Simulation summary

La2ScFeO6 (P-1) / HISS (remark: not the ground state; doubtful) / calculated widest DOS gap near the Fermi level EF: 4.363 eV
benitoite-type BaSi4O9, Rh-on-Si substitution (4-fold site), 1 in 8 / MS1 / calculated widest DOS gap near the Fermi level EF: 1.146 eV / calculated HOMO-LUMO gap: 1.146 eV
delafossite ScCuO2 (R-3m), Rh substituting for Sc, 1 in 7 / GW (G0W0@r2SCAN) / calculated widest DOS gap near the Fermi level EF: 3.099 eV / calculated HOMO-LUMO gap: 3.099 eV [measured: undoped ScCuO2 (3-layer polytype, R-3m): optical gap = 3.88 eV (powder, UV-vis absorption spectra)]
MgB2C2 (Pnnm) / r2SCAN+D3(BJ) / calculated widest DOS gap near the Fermi level EF: 1.604 eV / calculated HOMO-LUMO gap: 1.604 eV
calcium copper oxide CaCu3O4 (No. 65) / HSE06 (remark: doubtful) / calculated widest DOS gap near the Fermi level EF: 2.597 eV / calculated HOMO-LUMO gap: 2.597 eV / maximum local spin moment: 0.650 μB
Sr5SSe4 (No. 139), neutral Se vacancy (site 1 of 2), 30-atom cell / r2SCAN / calculated widest DOS gap near the Fermi level EF: 1.813 eV / calculated HOMO-LUMO gap: 0.277 eV
wolframite-type indium orthovanadate (No. 13), Ru-on-In substitution, 1 in 8 / GW (G0W0@r2SCAN) (remark: doubtful) / calculated widest DOS gap near the Fermi level EF: 1.154 eV
K2SiP2 (No. 72), Cs-on-K substitution, 1 in 12 / v2-sregTM / calculated widest DOS gap near the Fermi level EF: 1.331 eV / calculated HOMO-LUMO gap: 1.331 eV
GeSe2 (Fdd2), W substituting for Ge (site 1 of 2), 1 in 12 / LAK / calculated widest DOS gap near the Fermi level EF: 0.845 eV / calculated HOMO-LUMO gap: 0.733 eV [measured: undoped GeSe2 (amorphous): optical gap = 2.2 eV (optical absorption)]
Hf4ZrS5Se5 (No. 156), Te-on-S substitution (site 2 of 5), 1 in 15 / HSEsol / calculated widest DOS gap near the Fermi level EF: 0.963 eV / calculated HOMO-LUMO gap: 0.963 eV
Bi2Se3O10 (C2/c) / HSE06 / calculated widest DOS gap near the Fermi level EF: 5.108 eV / calculated HOMO-LUMO gap: 5.108 eV
RuAsP (No. 10) / HSE06 / calculated widest DOS gap near the Fermi level EF: 0.688 eV / calculated HOMO-LUMO gap: 0.688 eV [measured: RuAsP (phase not stated): optical gap = 0.8 eV (298 K, approximate, sintered powder, diffuse reflectance)]
RbAu2AsS4 (No. 23), Si-on-As substitution, 1 in 4 / AM05 / calculated widest DOS gap near the Fermi level EF: 0.984 eV / calculated HOMO-LUMO gap: 0.000 eV
bismuth gallium oxide BiGaO3 (No. 62) / HSE06 / calculated widest DOS gap near the Fermi level EF: 3.994 eV / calculated HOMO-LUMO gap: 3.994 eV
Cs2Cu2SSe (No. 38), neutral S vacancy, 36-atom cell / GW (G0W0@r2SCAN) / calculated widest DOS gap near the Fermi level EF: 2.359 eV / calculated HOMO-LUMO gap: 2.359 eV
Cd3Zn3STe5 (No. 1) / SOGGA / calculated widest DOS gap near the Fermi level EF: 0.548 eV / calculated HOMO-LUMO gap: 0.548 eV
breyite (CaSiO3) (P-1) / HISS / calculated widest DOS gap near the Fermi level EF: 7.638 eV / calculated HOMO-LUMO gap: 7.638 eV
Nb4Rh5As5 (C2), Fe substituting for Rh (7-fold site), 1 in 10 / GW (G0W0@r2SCAN) / calculated widest DOS gap near the Fermi level EF: 0.516 eV / calculated HOMO-LUMO gap: 0.516 eV
In2Ga2SeTe3 (No. 156) / r2SCAN+D3(BJ) / calculated widest DOS gap near the Fermi level EF: 0.356 eV / calculated HOMO-LUMO gap: 0.356 eV
Pb4S3Se (P-1), neutral S vacancy (site 2 of 2), 32-atom cell / r2SCAN / calculated widest DOS gap near the Fermi level EF: 0.554 eV / calculated HOMO-LUMO gap: 0.554 eV
BaRh4SO7 (No. 8), middle pair / r2SCAN / calculated widest DOS gap near the Fermi level EF: 1.159 eV / calculated HOMO-LUMO gap: 0.000 eV
strontium lead titanium oxide SrPb2Ti3O9 (No. 6), neutral Pb vacancy (site 1 of 2), 30-atom cell / GW (G0W0@HSE06) / calculated widest DOS gap near the Fermi level EF: 2.088 eV / calculated HOMO-LUMO gap: 2.088 eV
Li2ZnGeO4 (lithium zinc orthogermanate) (No. 31) / HSE06 / calculated widest DOS gap near the Fermi level EF: 5.043 eV / calculated HOMO-LUMO gap: 5.043 eV
SiO2 (silicon(IV) oxide) (No. 72), Fe-on-Si substitution (site 2 of 2), 1 in 12 / HSE06 / calculated widest DOS gap near the Fermi level EF: 2.267 eV / calculated HOMO-LUMO gap: 1.642 eV / net spin magnetic moment per cell: 4 μB / maximum local spin moment: 3.283 μB [measured: undoped SiO2 (phase not stated): band gap = 9.0 eV (indirect)]